defect chalcopyrite HgIn2Te4 (I-4): theory against experiment

Lattice constant c
- lab: 12.37 Å (defect chalcopyrite (uncertain), 298 K)
- lab: 12.35 Å (tetragonal, chalcopyrite type)
- calculated, DFT-HSE06: 12.53 Å
- calculated, HSE06+D3: 12.26 Å
- calculated, DFT-PBE: 12.69 Å
- calculated, optB86b-vdW: 12.5 Å
- calculated, BEEF-vdW: 12.78 Å
- calculated, r²SCAN0: 12.48 Å
- calculated, DFT-r2SCAN: 12.57 Å
- calculated, AM05: 12.51 Å
- calculated, PBE0: 12.54 Å
- calculated, DFT-PBEsol: 12.4 Å
- calculated, r²SCANh: 12.54 Å
- calculated, B3LYP: 12.85 Å
- calculated, DFT (LDA): 12.26 Å
- calculated, SCAN: 12.52 Å

Band gap
- lab: 0.86 eV
- calculated, rev-vdW-DF2: 0.39 eV
- calculated, G0W0 from r²SCAN, plus r²SCAN's shift by spin-orbit coupling, on the r²SCAN+rVV10 structure: 1.18 eV
- calculated, DFT-PBEsol: 0.47 eV
- calculated, revPBE: 0.59 eV
- calculated, G0W0 from HSE06, on the r²SCAN+rVV10 structure: 1.57 eV
- calculated, G0W0 from r²SCAN, on the r²SCAN+rVV10 structure: 1.45 eV
- calculated, HLE17, on the r²SCAN+rVV10 structure: 0.98 eV
- calculated, PBE0: 1.90 eV
- calculated, revPBE+D3: 0.60 eV
- calculated, DFT-PBE: 0.53 eV
- calculated, DFT (LDA): 0.44 eV
- calculated, LC-ωPBE, on the r²SCAN+rVV10 structure: 5.46 eV
- calculated, DFT-r2SCAN: 0.97 eV
- calculated, r²SCAN+D3: 1.00 eV

Lattice constant a
- lab: 6.186 Å (defect chalcopyrite, 298 K, structure assignment uncertain)
- lab: 6.21 Å (tetragonal, chalcopyrite type)
- lab: 6.206 Å (tetragonal, chalcopyrite type)
- lab: 6.18 Å
- calculated, rVV10: 6.371 Å
- calculated, PBE+D3: 6.246 Å
- calculated, SCAN: 6.301 Å
- calculated, DFT-PBE: 6.408 Å
- calculated, r²SCAN+D4: 6.311 Å
- calculated, RPBE: 6.572 Å
- calculated, r²SCAN+rVV10: 6.284 Å
- calculated, DFT (LDA): 6.152 Å
- calculated, rev-vdW-DF2: 6.302 Å
- calculated, PBE0: 6.35 Å
- calculated, DFT-HSE06: 6.353 Å
- calculated, MS2: 6.282 Å
- calculated, DFT-PBEsol: 6.232 Å
- calculated, DFT-r2SCAN: 6.356 Å

Electron mobility at 300 K
- lab: 200 cm²/(V s) (defect chalcopyrite, 298 K, structure assignment uncertain)
- calculated, AMSET without the carriers' screening of phonons (r²SCAN's bands fitted to HSE06's, with spin-orbit coupling): 532 cm²/(V s)

Density
- lab: 6.595 g/cm³ (tetragonal, chalcopyrite type, calculated from lattice parameters)
- lab: 6.3 g/cm³ (defect chalcopyrite (uncertain))
- lab: 6.34 g/cm³ (tetragonal, chalcopyrite type, directly measured)
- calculated, HSEsol: 6.48 g/cm³
- calculated, r²SCAN+rVV10: 6.35 g/cm³
- calculated, DFT-PBEsol: 6.476 g/cm³
- calculated, DFT-PBE: 5.99 g/cm³
- calculated, DFT-HSE06: 6.16 g/cm³
- calculated, DFT-r2SCAN: 6.15 g/cm³

Volume
- lab: 33.81 Å³/atom (diffraction)
- calculated, PBE0: 36.11 Å³/atom
- calculated, rVV10: 36.79 Å³/atom
- calculated, rev-vdW-DF2: 35.55 Å³/atom
- calculated, r²SCANh: 36.04 Å³/atom
- calculated, DFT-r2SCAN: 36.26 Å³/atom
- calculated, DFT-PBEsol: 34.39 Å³/atom
- calculated, PBE+D3: 34.65 Å³/atom
- calculated, DFT (LDA): 33.14 Å³/atom
- calculated, MACE-MPA-0+D3(BJ) (machine-learned potential): 34.81 Å³/atom
- calculated, PET-OMAD-S (machine-learned potential): 34.33 Å³/atom
- calculated, BEEF-vdW: 38.16 Å³/atom
- calculated, revPBE+D3: 33.96 Å³/atom
- calculated, DFT-HSE06: 36.2 Å³/atom
- calculated, DFT-PBE: 37.22 Å³/atom